First-principles data

We ran DFT-PBE on monoclinic PbSnS2 in P21/c, no. 14 (remark: doubtful: the k-points may have missed a band edge, or a crossing of bands) and found that its theoretical minimum vertical band gap is 1.112 eV.
When Ga3PAsSb in P3m1 is calculated with PET-OMAD-S (machine-learned potential), the mean atomic volume is 23.6 Å³/atom.
We ran MACE-MPA-0 (machine-learned potential) on trigonal ordered Mg0.25Cd0.25Zn0.5O in P3m1, no. 156 (-0.75% biaxial strain in the (0001) plane) and found that its energy difference ΔE with respect to the unstrained lattice is 0.736 meV per atom and its mean biaxial stress (tension positive) is -1.190 GPa.
We ran DFT-PBEsol on CeZn5 in P6/mmm (-1.2% biaxial strain in the (11-20) plane) and found that its net magnetic moment μ is 0.08 μB per atom.
We ran DFT-PBE on cubic Mg3P2 in Pn-3m, no. 224 (-1.5% biaxial strain in the (111) plane) and found that its energy difference ΔE with respect to the unstrained lattice is 3.957 meV per atom and its mean biaxial stress (tension positive) is -1.982 GPa.
When orthorhombic NbTi3Si2Ge2 in Pmmm, no. 47 (+1.5% shear strain between [001] and [010]) is calculated with DFT-PBEsol, the mean density of states in a window of roughly ±0.2 eV centred on EF is 0.612 states/eV per atom, the energy difference ΔE with respect to the unstrained lattice is 0.089 meV per atom and the shear stress τ is 0.111 GPa.
When L12 Pt3Mn in Pm-3m is calculated with DFT-PBE, the theoretical density is 17.56 g/cc, the mean NN distance is 2.776 angstrom, the lattice parameter along the a axis is 3.926 angstrom and the average of the 12 shortest interatomic distances from the Mn site is 2.776 angstrom. When it is measured, a = 3.89 Å.
When orthorhombic Mn2Fe2N in Cmmm, no. 65 is calculated with PW91, the net magnetic moment μ is 1.71 μB per atom.
When trigonal TaMo3N4 in P-3m1, no. 164 is calculated with DFT-PBE, the lattice parameter along the a axis is 2.873 angstrom, the c is 11.52 angstrom, the theoretical density is 10.58 g/cc and the mean NN distance is 2.176 angstrom.
We ran vdW-DF-C09 on cubic Cu2AgIn in F-43m, no. 216 (on the lattice of Li2AgIn) and found that its mean density of states in a window of roughly ±0.2 eV centred on EF is 0.287 states/eV per atom and its Fermi velocity averaged over the Fermi surface is 12.37 10⁵ m/s.
We ran PBE+U on orthorhombic TiVO4 in Cmmm, no. 65 (-1.6% biaxial strain in the (100) plane) and found that its net magnetic moment μ is 0.17 μB per atom.
We ran DFT-PBEsol on orthorhombic PtNiAl2 in Pmn21, no. 31 (-2% biaxial strain in the (100) plane) and found that its lattice parameter along the a axis is 4.191 angstrom, its unit-cell parameter b is 5.030 angstrom, its c is 5.042 angstrom, its theoretical density is 9.616 g/cc, its mean NN distance is 2.461 angstrom and its minimum first-shell coordination distance d_min of Pt is 2.490 angstrom.
When monoclinic YLuTa2O8 in P2, no. 3 (+1% biaxial strain in the (001) plane) is calculated with DFT-PBE, the theoretical minimum vertical band gap is 4.378 eV.
We ran DFT-PBEsol on trigonal CrMnTe2 in P-3m1, no. 164 and found that its formation energy from the elements is 0.02 eV/atom.
We ran PET-OMat-S (machine-learned potential) on CuMnSb in I-4m2 (-4.5% uniaxial strain along [100]) and found that its energy difference ΔE with respect to the unstrained lattice is 8.924 meV per atom and its uniaxial normal stress (compression negative) is -3.214 GPa.
When TaNb5N6 in C2/m (on the lattice of TaMo5N6) is calculated with DFT-PBE, the theoretical electronic band gap is 0.00 eV.
When orthorhombic ordered Al0.5Ga0.5As in Pmn21, no. 31 is calculated with DFT-PBEsol, the incompressibility is 72 GPa.
When trigonal MoReS3Se in P3m1, no. 156 is calculated with PET-OMat-S (machine-learned potential) (remark: doubtful: it includes the strain energy of another functional's geometry), the formation energy from the elements is -0.50 eV/atom.
We ran DFT (LDA) on tetragonal ordered In0.5Ga0.5Se0.5Te0.5 in P42/mcm, no. 132 (remark: doubtful: it includes the strain energy of another functional's geometry) and found that its energy difference ΔE with respect to the Ima2 ordered configuration is 1.627 meV per atom.
When monoclinic SnSi2O6 in C2, no. 5 (+2.4% biaxial strain in the (100) plane) is calculated with revPBE+D3(BJ), the mean atomic volume is 13.8 Å³/atom.
When rhombohedral Fe2O3 in R-3c, no. 167 (+3% biaxial strain in the (0001) plane) is calculated with MACE-MPA-0 (machine-learned potential), the mean atomic volume is 11.2 Å³/atom. Experiment gives unstrained Fe2O3 (C2/c) a volume of 10.07 Å³/atom (293 K, diffraction).
When orthorhombic InAl2SbAs2 in Imm2, no. 44 is calculated with DFT-PBE, the electron effective mass m* is 0.04 mₑ.
We ran DFT-PBEsol on tetragonal MnPt in P4/mmm, no. 123 (remark: not the ground state) and found that its theoretical density is 14.42 g/cc, its mean NN distance is 2.678 angstrom, its lattice parameter along the a axis is 2.870 angstrom, its c is 3.495 angstrom and its average of the 12 shortest interatomic distances from the Mn site is 2.742 angstrom. In experiments on it, a = 2.83 Å (β', CuAu I type (L1_0), primitive tetragonal cell).
We ran MACE-MPA-0 (machine-learned potential) on monoclinic ordered Sn0.5Ge1.5SiN4 in Pm, no. 6 and found that its polycrystalline shear modulus in the Voigt-Reuss-Hill approximation is 63.99 GPa and its E_Hill is 170.4 GPa.
When hexagonal ZnTe in P6422, no. 181 (+2.25% biaxial strain in the (0001) plane) is calculated with DFT (r2SCAN) (remark: without LO-TO splitting), the highest Γ-point phonon frequency is 183 cm^-1. In experiments on unstrained ZnTe (zinc blende, F-43m), the highest zone-centre phonon is 177 cm⁻¹ (single crystal, 300 K, off-resonance Raman).
When trigonal CsAu3Se2 in P-3m1, no. 164 (-2.25% biaxial strain in the (10-10) plane) is calculated with DFT-PBE, the lowest zone-centre optic mode frequency (negative when imaginary) is 25.69 cm^-1.
When HfTi7Si8 in Cm (-1.6% uniaxial strain along [010]) is calculated with DFT-PBE, the mean density of states in a window of roughly ±0.4 eV centred on EF is 0.407 states/eV per atom.
When a sheet of GeS is calculated with rVV10, the IP is 5.09 eV.
When orthorhombic ordered ZrSn0.5Si0.5O4 in Pmmm, no. 47 is calculated with DFT-PBEsol, the theoretical electronic band gap is 1.62 eV.
When Ga4PbSi in R3m (-2% uniaxial strain along [0001]) is calculated with PET-OMat-S (machine-learned potential), the mean atomic volume is 22.3 Å³/atom.
We ran DFT-PBEsol on LaTaO4 in P2/c (+1% uniaxial strain along [001]) (remark: without LO-TO splitting) and found that its highest Γ-point phonon frequency is 778 cm^-1. Experiment gives unstrained LaTaO4 (P21/c) a highest zone-centre phonon of 832 cm⁻¹ (polycrystal, 97.5% dense, infrared reflectivity fit).
We ran DFT-PBE on Mg14CuMnO16 in P4/mmm and found that its net magnetic moment μ is 0.14 μB per atom.